Computed values

vacancy-ordered double perovskite cesium hexachlorostannate (+2% biaxial strain in the (001) plane) was studied in PBE (remark: without LO-TO splitting), where its highest-frequency Γ mode without LO–TO splitting equals 284 cm^-1. In the lab, unstrained Cs2SnCl6 (vacancy-ordered double perovskite, Fm-3m) shows a highest zone-centre phonon of 308 cm⁻¹ (powder, Raman spectroscopy).
Within MACE-MPA-0 (machine-learned potential), tetragonal NiAuPb4 [I422] (remark: without LO-TO splitting) is found to have a highest-frequency Γ mode without LO–TO splitting of 111 cm^-1.
w-indium nitride was studied in PBE+D3(BJ) (remark: without LO-TO splitting), where its highest-frequency Γ mode without LO–TO splitting equals 541 cm^-1. Experiment gives InN (F-43m) a highest zone-centre phonon of 457 cm⁻¹ (film, Raman scattering).
rhombohedral ordered GaSb0.8As0.2 [R3m] was studied in PET-OMat-S (machine-learned potential) (remark: without LO-TO splitting), where its highest-frequency Γ mode without LO–TO splitting equals 238 cm^-1.
Within MACE-MPA-0 (machine-learned potential), monoclinic Bi4AsO4I [C2/m] (remark: without LO-TO splitting) is found to have a highest-frequency Γ mode without LO–TO splitting of 459 cm^-1.
Al3PAs2 [I-4m2] was studied in PET-OMAD-S (machine-learned potential) (remark: without LO-TO splitting), where its highest-frequency Γ mode without LO–TO splitting equals 419 cm^-1.
Within MACE-MPA-0 (machine-learned potential), orthorhombic YLuZr2O7 [Imma] (remark: without LO-TO splitting) is found to have a highest-frequency Γ mode without LO–TO splitting of 756 cm^-1.
Within PBE, tetragonal TaAs (tantalum arsenide) [I4_1md] (-2.25% biaxial strain in the (001) plane) (remark: without LO-TO splitting) is found to have a highest-frequency Γ mode without LO–TO splitting of 262 cm^-1. As measured, unstrained TaAs (non-centrosymmetric body-centred tetragonal, I41md) has a highest zone-centre phonon of 260.9 cm⁻¹ (single crystal, 300 K, polarized Raman scattering).